- Mg2GeO4 (magnesium orthogermanate) [Cmc21, no. 36]: PBEsol volume 9 Å³ per atom [measured: Mg2GeO4 (Fd-3m): volume = 10.01 Å³/atom (diffraction)]